Compound & Symmetry & System & lab value & Theory & Calculated minimum vertical band gap [eV] \\
\hline
orthorhombic tridymite (silicon dioxide) & #20 & uniaxially strained by -1% along [100] & unstrained SiO2 (P42/mnm): optical gap 8.75 eV (single crystal, 290 K, optical absorption threshold) & DFT-LDA & 5.451 \\
titania (TiO2) & #36 & - & TiO2 (anatase, I41/amd): smallest direct gap 3.5 eV & HSE06 hybrid DFT & 4.991 \\